DFT results

## LiCo2O4 [P2/m], +1.5% uniaxial strain along [010], other dimensions held
PBE results
remark: doubtful
density of electronic states g(E) within roughly 0.2 eV on either side of the Fermi level: 0.548 states/eV per atom
elastic strain energy: 2.109 meV per atom

## tetragonal PbFBr [P4/nmm], constrained to the PbFCl lattice
PBEsol results
electron band mass: 0.38 m0

## cubic AuRuMoTi [F$\bar{4}$3m], under 2 GPa pressure
PBEsol results
density of electronic states g(E) within roughly 0.2 eV on either side of the Fermi level: 1.289 states/eV per atom
avg. Fermi velocity v$_{F}$: 2.012 10⁵ m/s

## Ag [Fm-3m], +3% uniaxial strain along [110]
EAM (force field) results
average volume per atom: 17.3 Å³ per atom
experimental value: unstrained Ag (Fm-3m): volume 17.05 Å³/atom (293 K, diffraction)